formula  space group  case  theory  remark  result  lab value
BiTeCl  P63mc  ultrathin sheet, 3 ML  GGA-PBEsol  -  calculated band gap 0.23 eV  bulk BiTeCl (polar hexagonal layered, P63mc): band gap 0.7 eV (optical spectroscopy)
Mg5ZnO6  P-4m2  -  GGA-PBEsol  -  volume 14.5 Å³/atom  -
NiCo5S8  F-43m  -  r²SCAN  -  lattice constant a 9.284 Å  -
RuCuAl3  I4mm  -  r²SCAN+rVV10  doubtful: it includes the strain energy of another functional's geometry  formation energy -0.47 eV/atom  -
In5CoSc  P4/mmm  neutral point defect V_In (11-fold site), supercell size: 28 atoms  GGA-PBEsol  -  density of states within about 0.4 eV of the Fermi level 0.479 states/eV per atom  -
Cr4GaCuS8  F-43m  -  r²SCAN  not the ground state  lattice constant a 9.951 Å  a = 9.92 Å (A-site-ordered spinel (breathing pyrochlore), 300 K, synchrotron powder XRD)
WNb3O6  P1  neutral point defect V_O (site 1 of 2), supercell size: 30 atoms  r²SCAN  doubtful: the cells may differ in a second way, such as a distortion that only some of them made, so their differences needn't come from the stated change  mean outward shift of the defect site's first shell of neighbours -0.142 Å; largest shift of a host atom 0.267 Å  -
Y4SiAs2Se  I-4m2  -  HSE06  doubtful: it includes the strain energy of another functional's geometry  formation energy -1.66 eV/atom  -
Rh3Sn7  Im-3m  neutral Rh vacancy, 40-atom cell, Sn-rich  GGA-PBEsol  -  formation energy 0.89 eV  -
ordered W0.8Mo0.2S2  R3m  point defect P_S (site 5 of 10), on 1 of 30 sublattice sites  HSE06+D3(BJ)  doubtful  calculated widest gap near the Fermi level 0.465 eV  -
PdLa  Pnma  point defect Au_Pd, on 1 of 16 sublattice sites  HSE06  -  density of states within about 0.4 eV of the Fermi level 0.602 states/eV per atom  -
PtHf2S6  P-3m1  point defect As_S (site 3 of 3), on 1 of 24 sublattice sites  HSE06+D3(BJ)  -  substitution energy 3.27 eV  -